## cubic calcium stannate
mBJ results
remark: doubtful
reciprocal of the direction-averaged inverse hole effective mass: 1.276 m0

## cubic lithium bismuthide
PET-OMAD-S (machine-learned potential) results
remark: without LO-TO splitting
ω_max(Γ): 321 cm-1

## tetragonal BaCdMoWO8 (space group I-4, tetragonal)
PET-OMAD-S (machine-learned potential) results
elastic stiffness coefficient c11: 117.1 GPa
elastic stiffness coefficient c12: 59.69 GPa
elastic stiffness coefficient c13: 58.58 GPa
elastic stiffness coefficient c33: 92.82 GPa
elastic stiffness coefficient c44: -12.08 GPa

## orthorhombic La2Co3 (space group Cmce, orthorhombic), +2% equibiaxial strain in (001), other strain components zero
PBE results
magnetic moment per atom: 0.4 μB/atom

## tetragonal GeWO5 (space group I4mm, tetragonal), 8 GPa
HSE06@PBE results
calculated minimum vertical band gap: 4.257 eV

## Sn2SSe (space group Pmn21)
PET-OMat-S (machine-learned potential) results
remark: doubtful: it includes the strain energy of another functional's geometry
heat of formation: -0.4 eV per atom

## rhombohedral InB3Sb4 (space group R3m, rhombohedral)
r2SCAN results
density of electronic states g(E) within roughly 0.2 eV on either side of the Fermi level: 0.291 states/eV per atom

## cubic SrNbO3 (space group Pm-3m, cubic)
PBEsol results
wavenumber of the lowest-lying optical phonon at the Brillouin zone centre (negative if imaginary): 88.37 cm-1

## B6O (space group R-3m)
r2SCAN results
lattice parameter along the a axis: 5.377 Å
lattice parameter c: 12.28 Å
volumetric mass density: 2.620 g cm⁻³
⟨d_NN⟩: 1.577 Å
measured: a = 5.385, c = 12.32 Å (rhombohedral, alpha-boron related, hexagonal setting, powder X-ray diffraction), density 2.601 g/cm³

## trigonal Ce2HfO6 (space group P-3m1, trigonal)
PBEsol results
mean atomic volume: 12 Å³/atom

## Sc2GaAlS6 (space group R3), -2% uniaxial strain along [0001]
PBEsol results
strain averaged over the two transverse directions: 0.564 %

## ordered Zr0.5Ti0.5PCl, ultrathin sheet, strained +2% along both in-plane axes
PBE results
strain energy per atom: 8.322 meV per atom
average in-plane stress σ_2D (+ tensile, − compressive): 2.133 N/m

## Ge2SSe (space group Pmn21)
rVV10 results
maximum distance from S to its first-shell neighbors: 2.519 Å

## monoclinic MgSnZn2O4 (space group Cm, monoclinic)
LDA results
calculated energy band gap: 0.9 eV

## BaPb2S3 (space group P-3m1)
GLLB-SC results
calculated minimum vertical band gap: 2.309 eV

## hexagonal ordered Fe2Si0.25Ge0.75 (space group P-6m2, hexagonal), 2.5 GPa
PBEsol results
mean atomic volume: 11 Å³/atom